DFT results

Cs₂SnO₃ (cesium stannate) (Cmcm); HSE06; calculated min. direct gap: 4.19 eV; bandgap calculated with spin–orbit coupling (SOC): 4.18 eV
TlF (thallium(I) fluoride) (P2₁3); HSE06; calculated min. direct gap: 3.76 eV
BaBeSe₂ (C2/c); HSE06; calculated min. direct gap: 3.39 eV
GaRhCl₆ (C2/c); HSE06; calculated min. direct gap: 3.53 eV
Ca5ZnO6 (C2/m); r2SCAN; calculated min. direct gap: 4.18 eV
Cs₂ThI₆ (P3̄m1); HSE06; calculated min. direct gap: 3.86 eV
ZnBe₂O₃ (Cmc2₁); HSE06; calculated min. direct gap: 5.15 eV
K₂PtF₄ (C2/m); HSE06; calculated min. direct gap: 4.89 eV
CoO₂H (cobalt oxyhydroxide) (R3̄m); HSE06; calculated min. direct gap: 4.22 eV
CaHI (P4/nmm); HSE06; calculated min. direct gap: 4.50 eV
Pb2MgWO6 (Fm-3m); r2SCAN; calculated min. direct gap: 3.06 eV
delafossite CuScO2 (R-3m); HSE06; calculated min. direct gap: 3.68 eV; theoretical density: 4.56 g/cm³; energy above the convex hull of competing phases: -13 meV per atom [measured: optical gap = 3.88 eV (3-layer polytype, powder, UV-vis absorption spectra)]
NpO₃F (Cmcm); r2SCAN+rVV10; calculated min. direct gap: 0.83 eV
Zn₃ScAlO₆ (R3m); r2SCAN+rVV10; calculated min. direct gap: 2.57 eV
Tl₂TiO₃ (Cmc2₁); HSE06; calculated min. direct gap: 3.25 eV
rucklidgeite (PbBi₂Te₄); r2SCAN+rVV10; calculated min. direct gap: 0.78 eV
Na₃ScBr₆ (P3̄1c); r2SCAN+rVV10; calculated min. direct gap: 3.79 eV
Li₅SiN₃ (C2/m); HSE06; calculated min. direct gap: 3.61 eV
Na3InV2O8 (C2/m); HSE06; calculated min. direct gap: 5.08 eV
CsBO2 (Cmc21); HSE06; calculated min. direct gap: 5.57 eV
CuBeBr3 (P42/mnm); HSE06; calculated min. direct gap: 4.13 eV
Ba₂Se₂S (Cc); r2SCAN+rVV10; calculated min. direct gap: 1.34 eV
matlockite-type lead fluoroiodide; HSE06; calculated min. direct gap: 2.63 eV
SnSi₂O₆ (C2); HSE06; calculated min. direct gap: 5.53 eV
Na₃AuS₂ (R3̄c); HSE06; calculated min. direct gap: 3.96 eV
Hg2GeO4 (C2/c); r2SCAN+rVV10; calculated min. direct gap: 1.60 eV
ThSn(PO₄)₂ (P1̄); r2SCAN; calculated min. direct gap: 4.02 eV
KLiS (P4/nmm); HSE06; calculated min. direct gap: 4.20 eV
HfNF (P21/m); HSE06; calculated min. direct gap: 3.46 eV
defect chalcopyrite mercury gallium selenide (I4̄); HSE06+D3; calculated min. direct gap: 1.96 eV; theoretical density: 6.30 g/cm³; energy above the convex hull of competing phases: -32 meV per atom [measured: smallest direct gap = 1.95 eV (thiogallate, 300 K, optical), density = 6.18 g/cm³ (defect chalcopyrite)]
Sm2MgSiO6 (R-3); r2SCAN (remark: 4f levels left out); calculated min. direct gap: 5.41 eV
InSbO₄ (indium antimonate) (P2₁2₁2); HSE06; calculated min. direct gap: 2.44 eV